DFT results

crystal, symmetry, system, functional, remark, result, observed
4H(b)-TaSe2, -, "nanosheet, N = 2 layers", PBE+D3(BJ), -, D(E) averaged from about 0.2 eV below to about 0.2 eV above EF 0.671 states/eV per atom, -
gray As, R-3m, -, PET-OMAD-S+D3(BJ) (machine-learned potential), -, volume 19.7 Å3/atom, volume = 21.53 Å³/atom (diffraction)
MnSb (manganese antimonide), P6_3/mmc, "(11-20) slab, 6.0 Å thick layer", DFT (PBE), doubtful: it includes the strain energy of another functional's geometry, surface energy per unit area 0.92 J/m², -
Pb3ZrSn2O9 (lead zirconium tin oxide), Amm2, -, r2SCAN meta-GGA, -, lattice parameter a 4.116 angstrom; length of lattice vector b 17.46 angstrom; cell parameter along the c axis 5.897 angstrom; ρ 8.575 g/cc; mean NN distance 2.108 angstrom; mean interatomic distance between tin and its 6 nearest neighbouring atoms 2.069 angstrom, -
LuNaSSe, I4_1md, "neutral antisite sulfur on the selenium sublattice (SSe), supercell size: 32 atoms, reference: pure elements", MACE-MPA-0 (machine-learned potential), -, energy of formation -0.34 eV, -
γ-CuI, F-43m, -, DFT (PBEsol), -, lattice parameter a 5.943 angstrom; ρ 6.027 g/cc; mean NN distance 2.573 angstrom; mean interatomic distance between copper and its 4 nearest neighbouring atoms 2.573 angstrom, "a = 6.043 Å (sphalerite, 298 K), density = 5.62 g/cm³ (marshite, 298 K)"
MnSb4, P-1, -, DFT (PBEsol), -, calculated band-gap energy 0.00 eV, -
MoReS2Te2, Imm2, "molybdenum-site indium (InMo), substitution level 1/4", r2SCAN meta-GGA, -, lattice parameter a 7.012 angstrom; length of lattice vector b 7.733 angstrom; cell parameter along the c axis 10.50 angstrom; average nearest-neighbor distance at the 3-coordinate dopant site 2.648 angstrom; relative change in volume per atom 6.460 %, -
Li2TaNbO6, R3, -, DFT (PBEsol), -, volume 10.5 Å3/atom, -
anti-CdI2-type Ti2O (11-20), -, 7.4 Å thick layer, DFT (PBE), -, work function φ 3.15 eV, -
Li4Si2PN3, Amm2, -, r2SCAN meta-GGA, -, harmonic mean of the directional hole effective masses 0.899 m₀, -
CoNiB (cobalt nickel boride), Ima2, "(010) slab, 7.4 Å thick layer", r2SCAN meta-GGA, doubtful: it includes the strain energy of another functional's geometry, surface energy per unit area 2.96 J/m², -